r2SCAN+D4 gives Ge3Te4 (R-3m) a bulk modulus B of 36 GPa. r²SCAN gives Sr3NpO6 (R-3) (remark: the magnetic order is undecided) a largest site-resolved magnetic moment of 1.04 Bohr magnetons, a saturation magnetization of 0.00 T and an energy of the lowest non-ferromagnetic order relative to the ferromagnetic state of 0.0 meV per magnetic atom. r2SCAN+rVV10 gives InVO4-III a net spin moment of 0.00 μB/atom. HSE06 predicts that FeAsO3 (Pnma) has an enthalpy of formation of -1.31 eV per atom. r2SCAN+U predicts that BaNd2NiO5 (Immm) (remark: 4f moments left out) has a net spin moment of 0.00 μB/atom. r²SCAN predicts that NbFeGe (Ima2) (no spin) has an enthalpy of formation of -0.17 eV per atom. r²SCAN predicts that C15 ZrZn2 (Fd-3m) has a cell volume per atom of 16.6 Å³/atom. Experiment gives it a volume of 16.86 Å³/atom (diffraction). HSE06+D3 gives kesterite Cu2ZnSnS4 a calculated direct band gap of 1.54 eV, a calculated electronic band gap E_g with SOC included of 1.54 eV, a volumetric mass density of 4.71 g/cm³ and an E_compound − E_competing phases of -19 meV atom⁻¹. In experiments on it, the density is 4.49 g/cm³ (tetragonal). r²SCAN gives a (0001)-oriented FeCrO3 surface (R-3) an ionization potential (IP) of 4.48 eV. r2SCAN+U predicts that orthoferrite TmFeO3 has an enthalpy of formation of -2.93 eV per atom. r²SCAN predicts that LaPS3 (Pna2_1) has a shear modulus of 24 GPa and a Young's modulus E of 62 GPa. r²SCAN predicts that Ba(SCN)2 (C2/c) has a shear modulus of 10 GPa and a Young's modulus E of 25 GPa. r2SCAN+U predicts that SnVO4 (Cmmm) has a shear modulus of 117 GPa and a Young's modulus E of 301 GPa. r²SCAN gives the (10-10) surface of V2OsC (P63/mmc) a work function Φ of 4.76 eV. HSE06 gives Rb2AsS3 (C2/m) a calculated direct band gap of 3.01 eV. isotropic Eliashberg theory in PBEsol gives Nb5Ge4 (Pnma) a T_c (isotropic Migdal–Eliashberg) of 5.1 K. r²SCAN predicts that ScHBr2 (P6_3/mmc) has a net spin moment of 0.00 μB/atom. r2SCAN+U gives MnP4O11 (P2_1/c) a bulk modulus B of 37 GPa. r2SCAN+rVV10 predicts that the (310) surface of Cs3SbS3 (P213) (remark: perhaps lowered by a distortion) has a surface energy per unit area of 0.31 J/m². r²SCAN predicts that wurtzite LiCl has a net spin moment of 0.00 μB/atom. HSE06 gives Sr2Mg3H10 (C2/m) a calculated direct band gap of 4.17 eV and a calculated electronic band gap E_g with SOC included of 3.88 eV. r²SCAN gives Ag2Al5 (R-3m) a cell volume per atom of 16.3 Å³/atom. r²SCAN predicts that CuMnGaS3 (Cm) has a volumetric mass density of 4.03 g/cm³, an E_compound − E_competing phases of 23 meV atom⁻¹ and a crystal binding energy relative to isolated atoms of 3.96 eV per atom. PBEsol+DMFT at 600 K with a fixed double counting, paramagnetic predicts that Zr2CoCuSn2 (P3m1) has an E_g (DMFT, paramagnetic) of 0.0 eV, a DFT+DMFT mass enhancement factor of 1.20, a DMFT electronic specific heat coefficient per formula unit of 2.2 mJ/(mol K²), a DMFT local moment μ_loc (instantaneous) of 1.433 Bohr magnetons and a DMFT local moment m_loc on long timescales of 0.08 Bohr magnetons. PBEsol+DMFT at 600 K with a fixed double counting predicts that Fe3CoGa (Cm) has a DMFT magnetic-ion character of the band-edge states (lesser of the two edge values, 0 if there is no gap or a broad band defines it) of 0.00 % and a site-averaged persistent magnetic moment μ_Fe in DMFT of 1.88 Bohr magnetons. r2SCAN+rVV10 gives ZnAlSbTe (R3m) a bulk modulus B of 55 GPa. HSE06 gives Sc2VO5 (P1) a calculated E_gap of 2.27 eV. r²SCAN predicts that TiRu3Be8 (P3m1) has a bulk modulus B of 198 GPa. r²SCAN gives a (001)-oriented SrWN3 surface (P1) a surface energy per unit area of 0.80 J/m². r²SCAN predicts that K2NaH2IO6·4H2O (P-1) has a cell volume per atom of 10.2 Å³/atom. As measured, K2NaH2IO6·4H2O (P-1) has a volume of 10.39 Å³/atom (diffraction). r²SCAN predicts that Y3ZnIn2 (P-3m1) has a volumetric mass density of 6.15 g/cm³, an E_compound − E_competing phases of 39 meV atom⁻¹, a crystal binding energy relative to isolated atoms of 3.64 eV per atom and a DOS at the Fermi level of 0.60 per eV per atom. r²SCAN predicts that Ca2PdGa3 (Imm2) (no spin) has an enthalpy of formation of -0.64 eV per atom.